Calculated properties

Calculations on GaH$_4$Li (space group P$\bar{4}$3m) with r2SCAN+rVV10 yield a calculated bandgap energy of 4.53 eV.
With r2SCAN, of the electrons alone, at long wavelengths, we obtain for KNa$_2$O$_4$P (space group P$\bar{1}$) a birefringence of 0.015 and an index of refraction (n) of 1.518.
With an independent-particle absorption spectrum (r2SCAN+rVV10, shifted to HSE06's gap), we obtain for AuBrCl$_2$Rb (space group C2/m) a theoretical maximum solar cell efficiency for a film 50 nm thick of 25.1 %, an optical birefringence at 589 nm of 0.207, a refractive index at 589 nm of 1.84 and a calculated optical absorption edge minus bandgap of 0.09 eV.
Calculations on BiIPo (space group R$\bar{3}$m) with r2SCAN+rVV10 yield a formation enthalpy of -0.35 eV atom⁻¹.
With optB86b-vdW, we obtain for BaCO$_3$ (space group R3m) a formation enthalpy of -2.40 eV atom⁻¹. Experimentally, BaCO3 (witherite, Pnma) has a formation enthalpy of -1216.3 kJ/mol (298 K).
Calculations on FIrLi$_2$ (space group P6$_3$/mmc) with optB86b-vdW yield a magnetic moment per atom of 0.00 μB per atom.
With DFT (r2SCAN), we obtain for AuGaMg$_2$ (space group Fm$\bar{3}$m) a magnetic moment per atom of 0.00 μB per atom.
With r2SCAN+rVV10, we obtain for LaPtSi3 (space group I4mm) a magnetic moment per atom of 0.00 μB per atom.
Calculations on Li2BeGeO4 (space group Pmn21) with DFT (r2SCAN) yield a volumetric mass density of 3.59 g/cc, an energy relative to competing phases of 24 meV/atom and an atomisation energy per atom of 5.12 eV atom⁻¹.
With r2SCAN+rVV10, we obtain for Cs2SrI4 (space group I4/mmm) a formation enthalpy of -1.76 eV atom⁻¹.
Calculations on CsCl-type LuPd (space group Pm$\bar{3}$m) with DFT (r2SCAN) yield a width of the spectral range with hyperbolic behavior of 0.00 eV, a chroma C* of 30, a perceptual lightness L* of 80, a colour coordinate a* of 11, a CIE b* of 28 and a minimum plasma energy over polarizations of 7.13 eV.
Calculations on PdBi2 (space group Pa-3) with DFT (r2SCAN) yield a volumetric mass density of 11.21 g/cc, an energy relative to competing phases of 28 meV/atom, an atomisation energy per atom of 3.07 eV atom⁻¹ and a N(E$_F$) of 0.37 per eV per atom. As measured, PdBi2 (froodite, C2/m) has a density of 11.5 g/cm³ (synthetic, measured).
Calculations on BC$_{57}$CdNa$_7$ (space group P1) with DFT (r2SCAN) yield a magnetic moment per atom of 0.00 μB per atom.
With DFT (r2SCAN), we obtain for C$_2$MgN$_2$Se$_2$ (space group C2/m) an optical dielectric constant of 3.45.
Calculations on AsLuO$_4$ (space group Cmcm) with DFT (r2SCAN) yield an optical dielectric constant of 3.17, a wavenumber of the lowest optical phonon at the Γ point of 64 1/cm and a highest zone-centre phonon wavenumber with the longitudinal-optical (LO) correction of 940 1/cm.
With hybrid DFT (HSE06), we obtain for Br$_2$Zr (space group P6$_3$/mmc) a calculated bandgap energy of 1.03 eV.
With DFT (r2SCAN), we obtain for Mg$_3$Ru$_2$ (space group P4$_1$32) a formation enthalpy of -0.14 eV atom⁻¹.
Calculations on ClLaTe (space group P4/nmm) with HSE06+D3 yield a calculated smallest direct gap of 1.04 eV, a volumetric mass density of 6.17 g/cc and an energy relative to competing phases of -27 meV/atom.
Calculations on Pd2Tl6S3 (space group P31m) with r2SCAN+rVV10 yield a cell volume per atom of 24.6 Å³ per atom.
Calculations on O$_6$PoTi$_2$ (space group P$\bar{3}$1m) with hybrid DFT (HSE06) yield a calculated smallest direct gap of 2.78 eV.
Calculations on Cl$_2$Hg$_3$O$_2$ (space group P2$_1$/c) with r2SCAN+rVV10 yield a cell volume per atom of 19.4 Å³ per atom. When it is measured, the volume is 19.60 Å³/atom (diffraction).
With DFT (r2SCAN), we obtain for O$_4$PmTa (space group C2/c) a formation enthalpy of -3.51 eV atom⁻¹.
Calculations on AsIrTe (space group Pmn2$_1$) (temperature: 300) with DFT (r2SCAN) yield a 4-phonon to total scattering rate ratio for heat-carrying modes (phonon BTE, r2SCAN, 300 K) of 3 % and a Λ$_{50}$ at room temperature (phonon BTE, r2SCAN) of 116.5 nm.
Calculations on 2H-S$_2$W (space group P6$_3$/mmc) with optB86b-vdW yield a magnetic moment per atom of 0.00 μB per atom.